Computed values

Mg2SiO4 [Fd-3m] by r2SCAN+rVV10 → G 130 GPa, E 320 GPa; vs lab value: shear modulus = 119 GPa (γ, ringwoodite, spinel, single crystal, 298 K); Mg2SiO4 (Pnma): Young's modulus = 198 GPa (296 K, from the bulk modulus and Poisson's ratio measured by Chung)
(211)-oriented TaFeCo surface [Imma] by r2SCAN meta-GGA → γ_surf 2.85 J m-2
La5Os2Si2Sb2O3Br [Amm2] by r2SCAN+rVV10 → density 7.55 g/cm³, decomposition energy ΔEd (compound minus competing phases) 30 meV per atom, cohesive energy Ec 6.33 eV/atom, electronic density of states at the Fermi level N(EF) 0.29 per eV per atom
YAu3 [Cmcm] by r2SCAN meta-GGA → bulk modulus K 115 GPa
Ge7V3O20 [Cmmm] by r2SCAN+U → formation energy per atom -2.08 eV/atom
Ti3Sb [Pm-3n] by r2SCAN meta-GGA → density 6.17 g/cm³, decomposition energy ΔEd (compound minus competing phases) -31 meV per atom, cohesive energy Ec 4.59 eV/atom, electronic density of states at the Fermi level N(EF) 0.64 per eV per atom
NaTi5O4 [R-3m] by r2SCAN+rVV10 → density 4.73 g/cm³, decomposition energy ΔEd (compound minus competing phases) 74 meV per atom, cohesive energy Ec 5.97 eV/atom, electronic density of states at the Fermi level N(EF) 0.39 per eV per atom
Cd2TeSe [Pna21] by HSE06 hybrid DFT → calculated band-gap energy 1.50 eV
Rb2LiAlAs2 [Pmmn] by HSE06+D3 → cell volume per atom 27.3 Å³/atom
(001)-oriented ZrAsP surface [Pnma] by r2SCAN meta-GGA → γ_surf 1.29 J m-2
Cu9O8(O2) [P-1] by r2SCAN+U+rVV10 → largest atomic magnetic moment 0.64 μ_B, Js 0.00 T, energy of the lowest non-ferromagnetic order relative to the ferromagnetic state -49 meV per magnetic atom
Cu2GaS3 [Cc] by r2SCAN meta-GGA → G 30 GPa, E 80 GPa
Zr15MoO6N18 [R3] by r2SCAN meta-GGA → bulk modulus K 201 GPa
TcO3F [P21/c] by HSE06 hybrid DFT → calculated min. direct gap 3.98 eV
V2RuPd [P4/nmm] by r2SCAN meta-GGA → density 9.23 g/cm³, decomposition energy ΔEd (compound minus competing phases) 59 meV per atom, cohesive energy Ec 5.22 eV/atom, electronic density of states at the Fermi level N(EF) 0.63 per eV per atom
RaCO3 [Pmmn] by r2SCAN+rVV10 → density 6.78 g/cm³, decomposition energy ΔEd (compound minus competing phases) 14 meV per atom, cohesive energy Ec 5.97 eV/atom
BeCN2 [Pnma] by HSE06 hybrid DFT → calculated band-gap energy 3.29 eV
MnIn2Ga8HfF36 [C2] by HSE06 hybrid DFT → calculated band-gap energy 3.77 eV
(100)-oriented CaB2O4 surface [I-4] by r2SCAN meta-GGA → E_vac − E_VBM 6.96 eV
TlLa3O6 [R-3] by r2SCAN meta-GGA → cell volume per atom 17.5 Å³/atom
NaSr4YAlCm(BO3)6 [P1] by r2SCAN meta-GGA → density 4.76 g/cm³, decomposition energy ΔEd (compound minus competing phases) 12 meV per atom, cohesive energy Ec 6.45 eV/atom
Ta3VSb12O32 [P1] by r2SCAN meta-GGA → formation energy per atom -1.88 eV/atom
Sr6Ru5O18 [P21/c] by r2SCAN meta-GGA → cell volume per atom 12.5 Å³/atom
La3Tm2Ru2 [C2/c] by r2SCAN meta-GGA (remark: 4f moments left out) → net spin moment 0.00 μ_B/atom
(010)-oriented AlIrO4 surface [Cmmm] by r2SCAN meta-GGA → work function Φ 6.55 eV
CsTaN2 [I-42d] by r2SCAN+rVV10 → density 6.79 g/cm³, decomposition energy ΔEd (compound minus competing phases) -255 meV per atom, cohesive energy Ec 5.85 eV/atom
Sr24MnNbW6N32 [Cm] by r2SCANh → net spin moment 0.00 μ_B/atom
Mn3Nb8O16 [Pmna] by r2SCAN meta-GGA → bulk modulus K 134 GPa
Na2CuV2O8 [P21] by r2SCAN+U → bulk modulus K 40 GPa
MgTiTeO6 [P42nm] by PBE0 → net spin moment 0.00 μ_B/atom
YSiBO5 [P21/c] by r2SCAN meta-GGA → G 88 GPa, E 221 GPa
(100)-oriented CuCrO4 surface [P-1] by r2SCAN+U+rVV10 → γ_surf 0.56 J m-2